Lattice constant c, by material and method

PtBi2 (P31m). Calculations give 6.155 Å with DFT-PBEsol, 6.312 Å with DFT-PBE and 6.343 Å with DFT-r2SCAN. Experiment gives 6.171 Å (trigonal layered, noncentrosymmetric P31m, single crystal, single-crystal X-ray diffraction) and 6.159 Å (trigonal layered, single crystal).

Yb2CN2O2 (P-3m1). Calculations give 8.155 Å with DFT-r2SCAN and 8.032 Å with DFT-PBEsol. Experiment gives 8.115 Å (powder X-ray diffraction).

BaPb2C2O6F2 (R-3m). Calculations give 23.16 Å with r2SCAN+rVV10, 23.23 Å with rev-vdW-DF2 and 23.34 Å with r2SCAN+D3(BJ). In the lab it is 23.488 Å (293 K, diffraction).

MgFe6Ge6 (P6/mmm). Calculations give 7.885 Å with DFT-PBEsol, 8.055 Å with DFT-PBE and 8.182 Å with DFT-r2SCAN. Measurements give 8.047 Å.

DyCo12B6 (R-3m). Calculations give 7.395 Å with DFT-PBE. Measurements give 7.451 Å (SrNi12B6 type, 298 K).

EuZnGe (P63/mmc). Calculations give 8.131 Å with DFT-PBEsol. In the lab it is 8.599 Å (hexagonal ZrBeSi-type, single crystal, 300 K, synchrotron single-crystal XRD).

Mn5Al8 (R3m). Calculations give 7.608 Å with DFT-PBEsol. Experiment gives 7.933 Å (powder diffraction).

PrNiB4 (I4/mmm). Calculations give 8.662 Å with DFT-PBE. Measurements give 8.67 Å (298 K).

2H-ZnSe. Calculations give 6.605 Å with DFT-HSE06, 6.539 Å with DFT-PBEsol and 6.571 Å with DFT-r2SCAN. Experiment gives 6.55 Å (wurtzite) and 6.54 Å (hexagonal).

Gd2Tl (P63/mmc). Calculations give 6.662 Å with DFT-PBEsol. In the lab it is 6.735 Å (diffraction).

hexagonal Sb2Te. Calculations give 17.08 Å with DFT (LDA), 17.21 Å with PBE+D3(BJ) and 17.77 Å with r2SCAN+D3(BJ). Experiment gives 17.652 Å (trigonal).

Mo2Ga2C (P63/mmc). Calculations give 17.99 Å with DFT-r2SCAN. Experiment gives 18.081 Å and 18.11 Å.